Simulation summary

Crystal & Symmetry & System & Method & Mean atomic volume [A^3/atom] & lab value \\
\hline
GaBi3S3Te3 & Pm & (001)-plane biaxial strain: +2.4% & rev-vdW-DF2 & 30.0 & - \\
Al6AgCo5 & Cmmm & - & PET-OMat-S (machine-learned potential) & 12.4 & - \\
OsO2F4 & P6_1 & (0001)-plane biaxial strain: +0.5% & r2SCAN+rVV10+SOC & 13.0 & - \\
Cd6S2SeTe3 & P3m1 & - & PET-OMat-S (machine-learned potential) & 31.7 & - \\
Ca3Sc3Sn2TaO14 & P321 & at 12 GPa & r2SCAN & 12.8 & - \\
Zr3Pd4In2 & P-3m1 & at 3 GPa & PBEsol & 17.5 & - \\
plutonium monosulfide & P6_3/mmc & relaxed from the NiAs structure type & r2SCAN & 23.4 & PuS (Fm-3m): volume = 21.14 Å³/atom (diffraction) \\
AlNi6Te2 & I4mm & uniaxial strain ε = -1.5% along [001] & r2SCAN & 14.3 & - \\
BiAs2ScSe2Te4 & Pm & - & r2SCAN+rVV10 & 28.9 & - \\
FePd4Ni4 & C2/m & +2% biaxial strain in the (100) plane & SevenNet-l3i5 (machine-learned potential) & 13.3 & - \\
Sr2CdPBi & Cmc21 & - & PBEsol & 29.7 & - \\
InAuGeSe2S2 & C2 & uniaxial strain ε = +0.8% along [100] & HSE06 & 24.9 & - \\